Computed values

rocksalt NaF (space group Fm-3m, #225) was studied in GW (G0W0 from PBE), where its calculated lowest direct bandgap equals 10.64 eV. When it is measured, the band gap is 11.9 eV. Within GGA-PBEsol, moissanite-6H (SiC) is found to have a calculated lowest direct bandgap of 3.016 eV. Measurements on SiC (3C, F-43m) find a smallest direct gap of 6.0 eV (298 K). Within r²SCAN, B1 KF (+1.5% biaxial strain in the (001) plane) is found to have a calculated lowest direct bandgap of 6.759 eV. In the lab, unstrained KF (NaCl structure, Fm-3m) shows a band gap of 11.0 eV (approximate value). zinc-blende BP (space group F-43m) (at 10 GPa) was studied in GW (G0W0 from PBE), where its calculated lowest direct bandgap equals 4.421 eV. Measurements on BP (F-43m) find a smallest direct gap of 4.25 eV (film, photo- and electroreflectance).